Calculated properties

monoclinic KB$_2$PO$_6$ (P2$_1$) by r2SCAN meta-GGA → V/N 10.7 Å3/atom
SrP2O4F4 (P4/nbm) by r2SCAN+rVV10 → V/N 14.2 Å3/atom
tetragonal MnMo$_2$O$_7$ (P4$_2$/m) by GGA-PBE → V/N 37.0 Å3/atom
triclinic TiNS$_4$ (P$\bar{1}$) by r2SCAN+rVV10 → V/N 21.8 Å3/atom
tetragonal BaSiP$_2$ (I$\bar{4}$2d) by r2SCAN+rVV10 → V/N 24.4 Å3/atom
triclinic KNaAg$_2$(CO$_3$)$_2$ (P1) by r2SCAN meta-GGA → V/N 13.5 Å3/atom
orthorhombic TaFeGe (Ima2), non-spin-polarized by r2SCAN meta-GGA → V/N 13.9 Å3/atom
tetragonal Cs$_3$AgI$_4$ (P$\bar{4}$2$_1$c) by GGA-PBE → V/N 50.6 Å3/atom
tetragonal ScMgH$_4$ (P4/mmm) by r2SCAN meta-GGA → V/N 8.9 Å3/atom
tetragonal AgIn$_5$Po$_8$ (P$\bar{4}$) by r2SCAN+rVV10 → V/N 37.4 Å3/atom
cubic Ca$_4$Cu$_3$ThO$_{12}$ (Im$\bar{3}$) by r2SCAN meta-GGA → V/N 13.0 Å3/atom
tetragonal VW$_4$SiB$_2$ (I4/mcm) by r2SCAN meta-GGA → V/N 12.2 Å3/atom
UAs (R-3m) by GGA-PBE → V/N 24.1 Å3/atom; vs experiment: UAs (Fm-3m): volume = 23.96 Å³/atom (diffraction)
RbFeO2 (I-42d) by GGA-PBE → V/N 17.2 Å3/atom; vs experiment: RbFeO2 (Pbca): volume = 16.86 Å³/atom (298 K, diffraction)
orthorhombic KBiHf$_2$O$_6$ (Pmn2$_1$) by GGA-PBE → V/N 14.4 Å3/atom
tetragonal ZnBe$_2$N$_2$ (P$\bar{4}$m2) by HSE06 hybrid DFT → V/N 8.4 Å3/atom
monoclinic ordered HgI$_{0.5}$Br$_{1.5}$ (P2$_1$) by r2SCAN+rVV10 → V/N 33.5 Å3/atom
monoclinic La$_2$Al$_3$I$_{12}$Cl$_3$ (P2$_1$) by r2SCAN meta-GGA → V/N 66.8 Å3/atom
zinc-blende ZnO by r2SCANh → V/N 11.7 Å3/atom; vs experiment: ZnO (P63mc): volume = 11.90 Å³/atom (293 K, diffraction)
orthorhombic KTlBr$_2$ (Amm2) by r2SCAN+rVV10 → V/N 32.7 Å3/atom
rhombohedral NiNbF$_6$ (R$\bar{3}$) by GGA-PBE → V/N 14.8 Å3/atom
tetragonal Pd$_4$Se (P$\bar{4}$2$_1$c) by r2SCAN meta-GGA → V/N 15.8 Å3/atom
2H beta-GaSe by HSE06+D3 → V/N 23.7 Å3/atom; vs experiment: volume = 24.24 Å³/atom (diffraction)
rhombohedral CaY$_2$HfO$_6$ (R3) by r2SCAN meta-GGA → V/N 13.8 Å3/atom
hexagonal Na$_6$BiSb (P$\bar{6}$m2) by GGA-PBE → V/N 30.7 Å3/atom
monoclinic TaNF (C2/m) by r2SCAN meta-GGA → V/N 13.6 Å3/atom
rhombohedral Re$_3$GeAs$_6$ (R$\bar{3}$m) by r2SCAN meta-GGA → V/N 16.8 Å3/atom
rhombohedral Be$_2$V$_3$F$_{13}$ (R$\bar{3}$m) by r2SCAN+U → V/N 20.0 Å3/atom
triclinic NaMn$_3$O$_6$ (P1) by GGA-PBE → V/N 11.3 Å3/atom
monoclinic Cu$_4$FeS$_{10}$ (C2/m) by GGA-PBE → V/N 16.2 Å3/atom
hexagonal UAl$_2$ (P6$_3$/mmc) by r2SCAN meta-GGA → V/N 19.5 Å3/atom
rhombohedral Tl$_2$Pb(SeO$_4$)$_2$ (R$\bar{3}$m) by r2SCAN+rVV10 → V/N 16.0 Å3/atom